1T-CrS2 by DFT (r2SCAN) => total magnetic moment per atom 0.71 Bohr magnetons per atom
CdSe2Zn in P3m1, biaxial ε_∥ = -0.5%, (0001) plane by PET-MAD-S 1.6 (machine-learned potential) => energy relative to the unstrained structure 0.391 meV/atom, half-trace of the in-plane stress tensor (compression negative) -0.477 GPa
L12 Cu3Pd in Pm-3m, (001) in-plane biaxial strain of +2%, no out-of-plane cell relaxation by DFT (PBEsol) => average nearest-neighbor distance 2.611 angstrom, minimum first-shell coordination distance d_min of Pd 2.611 angstrom, longest center-to-vertex distance in the Pd coordination polyhedron 2.637 angstrom
SSeTeZn3 in P3m1, biaxial ε_∥ = +1.5%, (0001) plane by HSE06@PBE => calculated electronic band gap 1.13 eV
BiO6Sr2Ti in P4/mmm by DFT (LDA) => near-Fermi-level density of states (DOS, window half-width ≈ 0.2 eV) 0.092 states/eV per atom, Voigt–Reuss–Hill shear modulus 78.48 GPa, Young's modulus (Voigt–Reuss–Hill average) 202.5 GPa, single-crystal elastic constant C11 269.0 GPa, single-crystal elastic constant C12 135.7 GPa, single-crystal elastic constant C13 82.41 GPa
SnSi9 in Cm by PET-OMat-S (machine-learned potential) => softest optical mode frequency at q = 0 (negative if unstable) 77.79 cm-1
AlB7P8 in Imm2 by PET-MAD-S 1.6+D3(BJ) (machine-learned potential) (remark: doubtful: it relaxed to a cell whose proportions differ from the given one's by over 8%) => softest optical mode frequency at q = 0 (negative if unstable) -236.5 cm-1
HfO6Pb2Sr in Fm-3m, in the unit cell of Pb2SrIrO6 by DFT (PBEsol) => average nearest-neighbor distance 2.213 angstrom, mean Hf-site bond distance (CN = 6) 1.992 angstrom
epsilon-Cu3Sn in Pmmn by DFT (PBEsol) => atomic volume 13.9 Å3/atom [measured: volume = 14.05 Å³/atom (diffraction)]
AlO3Y in R-3c by DFT (PBE) => CBM effective mass 1.05 m₀
GaInN2 in P3m1, (0001) in-plane biaxial strain of +1.5%, no out-of-plane cell relaxation by DFT (LDA) => average nearest-neighbor distance 1.994 angstrom, minimum first-shell coordination distance d_min of In 2.104 angstrom, longest center-to-vertex distance in the In coordination polyhedron 2.169 angstrom
MoNa2O6Sn in R-3 by PET-OMat-S+D3(BJ) (machine-learned potential) => atomic volume 11.8 Å3/atom
N2TiZr in P4/mmm by DFT (PBE) => near-Fermi-level density of states (DOS, window half-width ≈ 0.2 eV) 0.407 states/eV per atom, mean Fermi speed 7.434 10⁵ m/s
WMoS4 in P-6m2, -1% biaxial strain in the (0001) plane by PET-OMat-S+D3(BJ) (machine-learned potential) => atomic volume 17.3 Å3/atom
B3 AlP, biaxial ε_∥ = -1.6%, (001) plane by hybrid DFT (HSE06) => calculated electronic band gap 2.22 eV [measured: unstrained AlP (sphalerite, F-43m): band gap = 2.5 eV (298 K)]
Cl4CuIn in P2/m by B3LYP => calculated smallest direct gap 2.348 eV
CsLuMn2O6 in P-6m2 by MACE-MPA-0 (machine-learned potential) => atomic volume 12.8 Å3/atom
Na2H3CO4F in P2_1/m, biaxial ε_∥ = +1%, (010) plane by DFT (PBEsol) => CBM effective mass 0.59 m₀
Ho2Ni2P4Sr in C2/c by DFT (PBE) => atomic volume 20.0 Å3/atom
cubic CTa by DFT (PBEsol) => near-Fermi-level density of states (DOS, window half-width ≈ 0.2 eV) 0.310 states/eV per atom, mean Fermi speed 9.727 10⁵ m/s
CuFeMnO4 in Imma by PET-OMat-S (machine-learned potential) (remark: doubtful: it relaxed to a cell whose proportions differ from the given one's by over 8%; without LO-TO splitting) => highest-frequency Γ mode without LO–TO splitting 567 cm-1
MnNiS2 in R3m by MACE-MPA-0 (machine-learned potential) (remark: not the ground state; doubtful: it includes the strain energy of another functional's geometry) => ΔH_f -0.47 eV atom⁻¹
Mg2CdCuO4 in P4mm by rev-vdW-DF2 => atomic volume 11.2 Å3/atom
MoO4W in P-6m2 by r2SCAN+D3(BJ)-ATM => CBM effective mass 0.63 m₀